InMo3 [Cmmm], in the unit cell of Nb3In | optB86b-vdW | computed band gap: 0.00 eV
Cd5SSe5Zn [R3], -0.5% isotropic strain within the (0001) plane | PET-OMAD-S (machine-learned potential) | energy relative to the unstrained cell: 0.395 meV/atom | mean in-plane stress, positive in tension: -0.460 GPa
RbNa2CuO2 [I4/mmm] | r²SCAN (remark: doubtful) | hole mass (harmonic mean over directions): 2.728 m_e
Al5As2Sb3 [R3m] | evGW@r²SCAN | computed band gap: 1.73 eV
Pd3WS3Se2 [Cm] | vdW-DF-cx (remark: doubtful: it includes the strain energy of another functional's geometry) | energy of formation: -0.14 eV/atom
BiCaHMg [P4/nmm] | r²SCAN | volume: 22.0 Å³/atom
NbNi2Zr2 [Immm] | HSE | computed band gap: 0.00 eV
CuNbAl2 [P4/mmm] | PET-OMat-S (machine-learned potential) | lowest optical phonon at the zone centre (negative if imaginary): 132.7 cm⁻¹
ILa3O4 [P4/mmm] | r²SCAN+D3(BJ)-ATM | lowest optical phonon at the zone centre (negative if imaginary): 44.61 cm⁻¹ | mean electronic relative permittivity: 4.370 | long-wavelength refractive index (mean over directions): 2.090 | birefringence (extraordinary less ordinary index): -0.146
InAlBi2 [I-42d] | GAM | volume: 39.2 Å³/atom
Br2ILu [Cmcm] | HSE | computed smallest direct gap: 3.599 eV
B2CuZr2 [Cmmm], in the unit cell of Ti2CuB2 | HSE12s | computed band gap: 0.00 eV
Fe2MgO3 [C2/m] | optB88-vdW (remark: not the ground state) | density of states within about 0.4 eV of the Fermi level: 0.672 states/eV per atom | largest spin moment on one atom: 3.402 μB
NbO [Pm-3m] | r²SCAN+D3(BJ) | density of states within about 0.2 eV of the Fermi level: 0.329 states/eV per atom
Ga2Se2Te [R3m] | r²SCAN+rVV10 | lowest optical phonon at the zone centre (negative if imaginary): -77.47 cm⁻¹
IrMo2Ni [P4/mmm] | HSE | density of states within about 0.2 eV of the Fermi level: 0.445 states/eV per atom | mean Fermi velocity: 6.128 10⁵ m/s
Mg2Pb3S5 [R-3m], +2% uniaxial strain along [1-100], other dimensions held | HSE | computed band gap: 0.85 eV
HfS2Se2Sn [P-3m1], -1% isotropic strain within the (0001) plane | r²SCAN+D3(BJ) | energy relative to the unstrained cell: 2.505 meV/atom | mean in-plane stress, positive in tension: -1.632 GPa
RhCuGa2 [I-4m2] | r²SCAN | lowest optical phonon at the zone centre (negative if imaginary): 89.68 cm⁻¹
GaIn2P3 [P3m1], biaxially strained by -2.25% in the (0001) plane, cell otherwise fixed | r²SCAN | mean distance to the nearest neighbour: 2.421 Å | shortest distance from Ga to its first shell of neighbours: 2.334 Å | longest distance from Ga to its first shell of neighbours: 2.407 Å
BeP2Si [I-42d] | PET-OMat-S (machine-learned potential) | energy of formation: -0.40 eV/atom
Cr7V [I4/mmm] | LDA | density of states within about 0.2 eV of the Fermi level: 0.622 states/eV per atom
CdPb3Se3Te [R3m] | optB88-vdW (remark: without LO-TO splitting) | top optical phonon: 141 cm-1
V2W [I4/mmm], on the lattice of Ta2W | GGA-PBEsol | lowest optical phonon at the zone centre (negative if imaginary): 149.0 cm⁻¹
Cu3GaSc2 [R-3m] | r²SCAN | volume: 15.3 Å³/atom
AgCoZnGa [F-43m], on the lattice of IrCoZnGa | AM05 | net moment: 0.09 μB/atom
Pd3CuZn2 [P4/mmm] | HSE12s | computed band gap: 0.00 eV
Ca6Se8Zr [Fm-3m], -0.75% isotropic strain within the (001) plane | AM05 | computed band gap: 1.62 eV
α-PbO [P4/nmm], +3% biaxial strain in the (110) plane | rVV10 | computed band gap: 1.37 eV; vs lab value: unstrained PbO (tetragonal alpha-PbO, P4/nmm): band gap 1.9 eV (optical measurement)
Ag2Na2Se4Ti [C222] | r²SCAN | energy of formation: -0.91 eV/atom
CoMgZr [Cmcm] | PBEsol+DMFT | largest lasting moment of a d shell in the paramagnet: 0.126 μB | largest instantaneous moment of a d shell: 1.413 μB | mass enhancement of the quasiparticles: 1.162
K4Cu4SeS3 [Imm2], -1.2% biaxial strain in the (010) plane | PET-OMAD-S+D3(BJ) (machine-learned potential) | lowest optical phonon at the zone centre (negative if imaginary): 67.50 cm⁻¹